First-principles data

Task: estimate the DFT (r2SCAN) result for ZnGeAsP [I212121].
Answer: mean atomic volume 21.2 Å³/atom

Task: estimate the r2SCAN+rVV10 result for Ba3CdO [I4/mcm].
Answer: ρ_calc 5.48 g cm⁻³, energy relative to the most stable decomposition products 1 meV atom⁻¹, atomization energy per atom 3.45 eV atom⁻¹ and DOS at the Fermi level 0.61 per eV per atom

Task: estimate the r2SCANh result for LuGa24Al7N32 [P1].
Answer: theoretical Eg (with SOC) 3.61 eV, ρ_calc 5.75 g cm⁻³ and energy relative to the most stable decomposition products 25 meV atom⁻¹

Q: What does DFT (r2SCAN) give for the Hf2ZrSi2(111) surface [P4/mbm]?
A: The surface energy σ is 2.14 J/m2.

Task: estimate the RPBE result for the Li7Cd2(20-23) surface [P-3m1] (remark: on (20−23), next to Li).
Answer: DFT-RPBE CO2 dissociation barrier relative to the adsorbed molecule 0.58 eV, E_ads(dissociated CO2, adjacent fragments, RPBE) -2.11 eV and ETS for CO2 dissociation in RPBE -1.48 eV

Q: What does DFT (r2SCAN) give for the C14 zirconium dialuminide(11-20) surface [P63/mmc]?
A: The surface energy σ is 1.72 J/m2.

Q: What does r2SCAN+U give for an O_{i} center in Ca3Fe2Re2O12 [P1]?
A: The binding energy Eb of one inserted O atom is -0.49 eV, the partial atomic volume of a single added O atom is 4.2 Å3, the Δμ_tot of the cell upon incorporation of a single O atom is 0.00 Bohr magnetons and the magnitude of the volume change on inserting one O atom is 4.24 Å3.

Q: What does r2SCANh give for Sr7MgNb16O32 [Cm]?
A: The theoretical Eg (with SOC) is 1.80 eV, the ρ_calc is 5.96 g cm⁻³ and the energy relative to the most stable decomposition products is 20 meV atom⁻¹.

Q: What does DFT (r2SCAN) give for Hg16Cd15MoO16Se16 [P1]?
A: The incompressibility is 56 GPa.

Q: What does DFT (r2SCAN) give for BaZrGe3O9 [P-6c2]?
A: The incompressibility is 96 GPa.

Q: What does hybrid DFT (HSE06) give for beta-platinum dioxide [Pnnm]?
A: The theoretical energy gap is 2.09 eV.
As measured, PtO2 (P-3m1) has a band gap of 1.3 eV (film, optical).

Q: What does DFT (r2SCAN) give for Ti4NbC3N2 [R-3m]?
A: The G is 207 GPa and the Young's modulus of elasticity is 500 GPa.

Task: estimate the DFT (r2SCAN) result for the (-113) surface of Ca4TiN4 [P-1].
Answer: surface energy σ 1.10 J/m2

Q: What does DFT (r2SCAN) give for LiAg2PS4 [I-42m]?
A: The theoretical Eg^dir is 2.14 eV.

Task: estimate the r2SCAN+rVV10 result for Ba2Bi2O5 [P21/c].
Answer: electron band mass 0.59 m0

Q: What does hybrid DFT (HSE06) give for brookite (titanium dioxide)?
A: The theoretical energy gap is 3.91 eV.
Measurements on TiO2 (Pbca) find a band gap of 3.0 eV (brookite).